Calculated properties

anatase-type ZrO<sub>2</sub> (I4<sub>1</sub>/amd, no. 141) by DFT-HSE06 -> theoretical least direct gap 5.78 eV [experiment: ZrO2 (monoclinic, P21/c): smallest direct gap 5.3 eV (electron energy loss spectroscopy)]
double perovskite WMgBa<sub>2</sub>O<sub>6</sub> by DFT-HSE06 -> theoretical least direct gap 4.39 eV
Sr2Co2O5 (Cc) by DFT-r2SCAN -> theoretical least direct gap 0.63 eV, theoretical band gap with spin-orbit coupling 0.61 eV
ZnCu<sub>2</sub>BaSe<sub>3</sub> (P4<sub>2</sub>/mmc, no. 131) by DFT-HSE06 -> theoretical least direct gap 0.42 eV